{"formula": "CaZn2Se3 (calcium zinc selenide)", "sg": "P3m1, No. 156", "xc": "DFT-r2SCAN", "enthalpy of formation [eV atom⁻¹]": -1.15}
{"formula": "Ba2Y2Ag2S4TeSe", "sg": "Amm2, No. 38", "xc": "DFT-r2SCAN", "εs": 17.3}
{"formula": "intermetallic CuInSn", "sg": "P4_2/mmc, No. 131", "xc": "r2SCAN+D3(BJ)-ATM", "average DOS within approximately ±0.2 eV of the Fermi level [states/eV per atom]": 0.307}
{"formula": "intermetallic SrPdCd", "sg": "P-6m2, No. 187", "xc": "r2SCAN+SOC", "remark": "doubtful", "average Fermi velocity [10⁵ m/s]": 6.598}
{"formula": "intermetallic Mo3Ru", "sg": "P4/mmm, No. 123", "xc": "DFT-PBEsol", "C13 [GPa]": 222.9, "C33 [GPa]": 399.9, "C44 [GPa]": 111.9, "νH": 0.338, "polycrystalline longitudinal sound velocity [km s⁻¹]": 6.281, "transverse acoustic velocity vT in polycrystalline form [km s⁻¹]": 3.110}
{"formula": "intermetallic Y4CuZn", "sg": "P4/mmm, No. 123", "xc": "DFT-HSE06", "average DOS within approximately ±0.2 eV of the Fermi level [states/eV per atom]": 0.703, "G_VRH [GPa]": 35.45, "Hill-averaged Young's modulus [GPa]": 86.93, "C11 [GPa]": 104.4, "C12 [GPa]": 28.20, "C13 [GPa]": 31.19}
{"formula": "In4AuSb5 (indium gold antimonide)", "sg": "R3m, No. 160", "xc": "DFT-PBEsol", "calculated energy band gap [eV]": 0.00}
{"formula": "Cd2P2O7", "sg": "C2/m, No. 12", "xc": "DFT-r2SCAN", "electron band mass [m0]": 0.42}
{"formula": "intermetallic WMo2", "sg": "P-1, No. 2", "case": "+1.5% isotropic strain within the (010) plane", "xc": "EAM (force field)", "mean atomic volume [Å^3/atom]": 16.1}
{"formula": "BaMgBiH (barium magnesium bismuth hydride)", "sg": "P3m1, No. 156", "xc": "DD-RSH-CAM", "calculated lowest direct bandgap [eV]": 2.305}
{"formula": "Ba2LaSbO6", "sg": "Fm-3m, No. 225", "xc": "r2SCAN+D3(BJ)", "εs": 34.1, "experiment": "Ba2LaSbO6 (R-3): static permittivity 15.8 (polycrystal, resonant modes of a filled microwave cavity)"}
{"formula": "Pb4AtI7", "sg": "Cm, No. 8", "xc": "BEEF-vdW", "electron band mass [m0]": 0.38}
{"formula": "K2SrSiO4", "sg": "I-42m", "xc": "DFT-PBEsol", "enthalpy of formation [eV atom⁻¹]": -2.38}
{"formula": "MoVS3Te", "sg": "P3m1", "xc": "HSE06+D3(BJ)", "maximum local spin moment [μB]": 0.990}
{"formula": "Y2SiAlC", "sg": "P4/mmm, No. 123", "xc": "PET-OMat-S (machine-learned potential)", "mean atomic volume [Å^3/atom]": 18.9}
{"formula": "intermetallic Cu4ZnAl", "sg": "C2/m, No. 12", "case": "+0.75% isotropic strain within the (100) plane", "xc": "DFT (LDA)", "average DOS within approximately ±0.2 eV of the Fermi level [states/eV per atom]": 0.269}
{"formula": "In4As3Bi", "sg": "Amm2, No. 38", "xc": "DFT-r2SCAN", "mean atomic volume [Å^3/atom]": 30.9}
{"formula": "Mg4Pt3AuSb4 (magnesium platinum gold antimonide)", "sg": "P-43m, No. 215", "xc": "DFT-r2SCAN", "volumetric mass density [g/cm3]": 8.947, "average nearest-neighbor distance [Å]": 2.728, "unit-cell parameter a [Å]": 6.330, "mean nearest-neighbour (NN) distance of platinum for a coordination number of 8 [Å]": 2.727, "mean nearest-neighbour (NN) distance of gold for a coordination number of 8 [Å]": 2.784}
{"formula": "FeSi2 (iron silicide)", "sg": "Fm-3m, No. 225", "case": "+1% isotropic strain within the (111) plane", "xc": "HSEsol", "remark": "without LO-TO splitting", "top zone-centre optical mode [cm⁻¹]": 335}
{"formula": "Pb3S2Br2", "sg": "C2/m, No. 12", "xc": "DFT-PBEsol", "enthalpy of formation [eV atom⁻¹]": -0.75}
{"formula": "intermetallic ZrIr2Ga", "sg": "P4/mmm, No. 123", "xc": "MACE-MPA-0 (machine-learned potential)", "enthalpy of formation [eV atom⁻¹]": -0.69}
{"formula": "AlTiZnGa", "sg": "Pmmm", "xc": "DFT-PBEsol", "wavenumber of the lowest-lying optical phonon at the Brillouin zone centre (negative if imaginary) [cm⁻¹]": 158.0, "dimensionless electron–phonon coupling λel-ph": 0.153, "mean free path of electrons at room temperature [nm]": 20.77}
{"formula": "intermetallic Fe5Pt", "sg": "Cmmm, No. 65", "xc": "DFT-PBEsol", "remark": "without LO-TO splitting", "top zone-centre optical mode [cm⁻¹]": 303}
{"formula": "L12 Fe3Ga", "sg": "Pm-3m", "case": "+1.5% shear strain between [001] and [110]", "xc": "r2SCAN+SOC", "magnetic moment per atom [μB per atom]": 1.82}
{"formula": "intermetallic PtAu3", "sg": "P4/mmm, No. 123", "case": "lattice fixed to that of NiAu3", "xc": "HSE12s", "average DOS within approximately ±0.2 eV of the Fermi level [states/eV per atom]": 0.244, "average Fermi velocity [10⁵ m/s]": 11.19}
{"formula": "CuGe2As3", "sg": "Imm2", "xc": "PET-MAD-S 1.6 (machine-learned potential)", "remark": "metallic, and in good metals electrons carry most of the heat; the lattice part leaves out scattering by electrons, so may be too high", "wavenumber of the lowest-lying optical phonon at the Brillouin zone centre (negative if imaginary) [cm⁻¹]": 70.35, "average κL at room temperature [W/m-K]": 15.45, "lattice thermal conductivity (κxx + κyy + κzz)/3 at room temperature with one isotope per element [W/m-K]": 15.76}
{"formula": "Al3NAs2", "sg": "I-4m2", "xc": "DFT-r2SCAN", "remark": "without LO-TO splitting", "top zone-centre optical mode [cm⁻¹]": 514}
{"formula": "PuCl3", "sg": "P63/m", "xc": "DFT-PBEsol", "remark": "without LO-TO splitting", "top zone-centre optical mode [cm⁻¹]": 241}
{"formula": "N", "sg": "Cmcm, No. 63", "case": "under uniaxial strain of +1.5% in the [010] direction", "xc": "HSE06+D3", "remark": "doubtful: two programs disagree under rev-vdW-DF2", "unit-cell parameter a [Å]": 4.641, "b-axis length [Å]": 6.257}
{"formula": "VTe2", "sg": "P-6m2", "case": "-1% biaxial strain in the (0001) plane", "xc": "DFT-HSE06", "maximum local spin moment [μB]": 1.434}
{"formula": "Ca3GeN3", "sg": "R-3, No. 148", "xc": "DFT-PBEsol", "remark": "doubtful", "⟨ε∞⟩": 6.644, "average κL at room temperature [W/m-K]": 6.162, "κph(300 K) perpendicular to the c axis [W/m-K]": 6.441, "phonon thermal conductivity along the c-axis at room temperature [W/m-K]": 5.605, "lattice thermal conductivity (κxx + κyy + κzz)/3 at room temperature with one isotope per element [W/m-K]": 6.218, "orientationally averaged refractive index in the long-wavelength limit": 2.578}
{"formula": "intermetallic NbAlW10", "sg": "P-1, No. 2", "xc": "DFT-PBEsol", "bulk elastic modulus [GPa]": 285}